Computed values

Task: estimate the HSEsol+SOC result for chalcopyrite ZGP (ε$_{biax}$ = +1% in the (110) plane).
Answer: calculated band gap 1.80 eV
As measured, unstrained ZnGeP2 (I-42d) has a band gap of 2.2 eV.

Task: estimate the M06-SX result for CsNa$_{2}$RbS$_{2}$ (space group #99).
Answer: calculated band gap 3.26 eV

Q: What does r²SCAN+D4 give for zinc indium selenide (ZnIn$_{2}$Se$_{4}$) (space group #111) (ε$_{biax}$ = +2% in the (001) plane)?
A: The calculated band gap is 1.33 eV.
Experimentally, unstrained ZnIn2Se4 (phase not stated) has a band gap of 1.82 eV (one of three discrepant reported values).

Task: estimate the HSE06 hybrid DFT result for zinc germanate (Zn$_{2}$GeO$_{4}$) (space group #121).
Answer: calculated band gap 3.95 eV
Experimentally, Zn2GeO4 (R-3) has a band gap of 4.4 eV (powder, diffuse reflectance).

Q: What does DFT-LDA give for Cd$_{4}$SeTe$_{3}$ (space group #6) (-1.5% biaxial (001) strain at constant perpendicular cell length)?
A: The calculated band gap is 0.34 eV.

Q: What does r2SCAN meta-GGA give for LiAg2Sc3O6 (space group C2/m)?
A: The calculated band gap is 3.06 eV.

Task: estimate the GW (G₀W₀@PBEsol) result for O$_{7}$Sc$_{3}$Ta (space group #20).
Answer: calculated band gap 5.17 eV

Task: estimate the HISS result for Al$_{6}$CoGe$_{2}$ (space group #189).
Answer: calculated band gap 0.00 eV

Task: estimate the r2SCAN meta-GGA result for AgF$_{6}$K$_{2}$Na (space group #225) (fixed K$_{2}$NaCuF$_{6}$ cell) (remark: doubtful: a missing or small moment may come from starting with too little spin, or none).
Answer: calculated band gap 0.00 eV

Task: estimate the HSE06 hybrid DFT result for AsBaO$_{6}$Sb (space group #149) (external pressure of 8 GPa).
Answer: calculated band gap 5.44 eV

Task: estimate the HSE06 hybrid DFT result for PbSiO4 (space group P-421m) (on the lattice of SnSiO4).
Answer: calculated band gap 2.60 eV

Task: estimate the optB86b-vdW result for OPbS (space group #18).
Answer: calculated band gap 0.00 eV

Task: estimate the DSH+SOC result for Bi$_{4}$S$_{3}$Sb$_{2}$ (space group #164) (remark: doubtful: the gap is so narrow that the bands may be crossed or inverted).
Answer: calculated band gap 0.13 eV

Task: estimate the TPSS result for Ag$_{2}$PbS$_{2}$Se$_{2}$Sn (space group #5).
Answer: calculated band gap 0.59 eV

Task: estimate the r2SCAN meta-GGA result for HgPtS$_{2}$ (space group #156).
Answer: calculated band gap 0.54 eV

Task: estimate the HSE06 hybrid DFT result for Ti2V2CN3 (space group Pm).
Answer: calculated band gap 0.00 eV

Q: What does DFT-LDA give for Ga$_{2}$InP$_{3}$ (space group #9)?
A: The calculated band gap is 1.10 eV.

Q: What does GLLB-SC give for zincblende magnesium selenide (space group #216)?
A: The calculated band gap is 5.03 eV.
Experimentally, it has a band gap of 4.05 eV (zinc blende, 300 K).

Task: estimate the r²SCAN+rVV10 result for GeO$_{5}$Sc$_{2}$ (space group #36) (fixed Sc$_{2}$SiO$_{5}$ cell).
Answer: calculated band gap 4.16 eV

Task: estimate the revM06 result for PbSnS2 (space group Pmmn) (on the lattice of PbSnSe2).
Answer: calculated band gap 2.15 eV
As measured, unstrained PbSnS2 (Pnma) has an optical gap of 1.05 eV.

Task: estimate the DFT-LDA result for Ca$_{4}$PSn (space group #123).
Answer: calculated band gap 0.00 eV

Task: estimate the r2SCAN meta-GGA result for CuAu-ordered silver indium diselenide (space group #115).
Answer: calculated band gap 0.19 eV
In experiments on AgInSe2 (chalcopyrite, I-42d), the band gap is 1.24 eV (300 K).

Task: estimate the PBEsol+D3(BJ)+U result for RbSr3ZnPAs2 (space group Pmm2).
Answer: calculated band gap 0.00 eV

Q: What does DFT (PBEsol) give for Cs$_{2}$O$_{5}$S$_{2}$ (space group #1)?
A: The calculated band gap is 3.78 eV.